{"formula": "BeZnS2", "sg": "P6_3mc, #186", "xc": "PET-OMat-S (machine-learned potential)", "remark": "without LO-TO splitting", "top optical phonon [cm⁻¹]": 614}
{"formula": "HgBe2P2", "sg": "P-3m1, #164", "xc": "PET-MAD-S 1.6 (machine-learned potential)", "remark": "without LO-TO splitting", "top optical phonon [cm⁻¹]": 468}
{"formula": "hcp Mg", "case": "at p = 1 GPa", "xc": "MEAM (force field)", "remark": "without LO-TO splitting", "top optical phonon [cm⁻¹]": 260, "experiment": "Mg (hcp, P63/mmc) at ambient pressure: highest zone-centre phonon = 7.23 THz, or 241 cm⁻¹ (290 K, Γ3+ mode, from force-constant fit to measured phonon data)"}
{"formula": "MgSiSe3", "sg": "R-3", "xc": "DFT (PBEsol)", "remark": "without LO-TO splitting", "top optical phonon [cm⁻¹]": 392}
{"formula": "YAs", "sg": "Fm-3m, #225", "case": "in the ScAs lattice", "xc": "DFT (PBEsol)", "remark": "without LO-TO splitting", "top optical phonon [cm⁻¹]": 261}
{"formula": "ordered In0.5Al0.5Sb", "sg": "P-4m2, #115", "xc": "PET-OMAD-S (machine-learned potential)", "remark": "without LO-TO splitting", "top optical phonon [cm⁻¹]": 303}
{"formula": "B2 ScAg", "sg": "Pm-3m, #221", "case": "+2% axial strain in the [001] direction", "xc": "r2SCAN meta-GGA", "remark": "without LO-TO splitting", "top optical phonon [cm⁻¹]": 163}
{"formula": "rock-salt ScSb", "sg": "Fm-3m", "case": "at 4.5 GPa", "xc": "PET-OMAD-S (machine-learned potential)", "remark": "without LO-TO splitting", "top optical phonon [cm⁻¹]": 238}
{"formula": "B1 KCl", "xc": "DFT (PBEsol)", "remark": "without LO-TO splitting", "top optical phonon [cm⁻¹]": 142, "experiment": "highest zone-centre phonon = 145.4 cm⁻¹"}
{"formula": "Ag2S", "sg": "Pn-3m, #224", "xc": "DFT (PBEsol)", "remark": "without LO-TO splitting", "top optical phonon [cm⁻¹]": 380}
{"formula": "cubic perovskite KZnF3", "case": "at p = 6 GPa", "xc": "DFT (PBEsol)", "remark": "without LO-TO splitting", "top optical phonon [cm⁻¹]": 494, "experiment": "KZnF3 (Pm-3m): highest zone-centre phonon = 408 cm⁻¹ (at room temperature, by infrared reflectivity, on a single crystal)"}
{"formula": "TiMo3", "sg": "P2/m, #10", "xc": "r2SCAN meta-GGA", "remark": "without LO-TO splitting", "top optical phonon [cm⁻¹]": 276}
{"formula": "γ-MoC", "sg": "P-6m2, #187", "xc": "DFT (PBE)", "remark": "without LO-TO splitting", "top optical phonon [cm⁻¹]": 592}
{"formula": "ordered Mg0.5Cd0.5Te", "sg": "R3m, #160", "xc": "PET-OMAD-S (machine-learned potential)", "remark": "without LO-TO splitting", "top optical phonon [cm⁻¹]": 245}
{"formula": "delta′-NbN", "case": "biaxial ε_∥ = +2%, (0001) plane", "xc": "DFT (PBEsol)", "remark": "without LO-TO splitting", "top optical phonon [cm⁻¹]": 644}
{"formula": "LiGa2Sn", "sg": "Fm-3m, #225", "case": "in the LiAg2Sn lattice", "xc": "PET-OMat-S (machine-learned potential)", "remark": "without LO-TO splitting", "top optical phonon [cm⁻¹]": 212}
{"formula": "galena (PbS)", "sg": "Fm-3m, #225", "xc": "DFT (PBEsol)", "remark": "without LO-TO splitting", "top optical phonon [cm⁻¹]": 74, "experiment": "highest zone-centre phonon = 65.04 cm⁻¹ (300 K, zone-centre TO phonon)"}
{"formula": "rock-salt NaCl", "sg": "Fm-3m", "xc": "DFT (PBEsol)", "remark": "without LO-TO splitting", "top optical phonon [cm⁻¹]": 167, "experiment": "NaCl (Fm-3m): highest zone-centre phonon = 164 cm⁻¹ (film, far-infrared transmission)"}
{"formula": "AuCu3-type YIn3", "sg": "Pm-3m", "xc": "r2SCAN meta-GGA", "remark": "without LO-TO splitting", "top optical phonon [cm⁻¹]": 164}
{"formula": "B2NP", "sg": "Cm, #8", "xc": "PBE+D3(BJ)", "remark": "without LO-TO splitting", "top optical phonon [cm⁻¹]": 1059}
{"formula": "rock-salt ZrN", "sg": "Fm-3m", "case": "-3% biaxial strain in the (001) plane, other dimensions held", "xc": "r2SCAN meta-GGA", "remark": "without LO-TO splitting", "top optical phonon [cm⁻¹]": 574}
{"formula": "AlBNP", "sg": "P3m1, #156", "case": "-0.5% axial strain in the [1-100] direction", "xc": "PET-MAD-S 1.6+D3(BJ) (machine-learned potential)", "remark": "without LO-TO splitting", "top optical phonon [cm⁻¹]": 811}
{"formula": "GaAl2PN4", "sg": "I-42m, #121", "xc": "PET-MAD-S 1.6 (machine-learned potential)", "remark": "doubtful: it relaxed to a cell whose proportions differ from the given one's by over 8%; without LO-TO splitting", "top optical phonon [cm⁻¹]": 918}
{"formula": "ordered In0.5Ga0.5N", "sg": "R3m, #160", "xc": "PET-OMAD-S (machine-learned potential)", "remark": "without LO-TO splitting", "top optical phonon [cm⁻¹]": 642}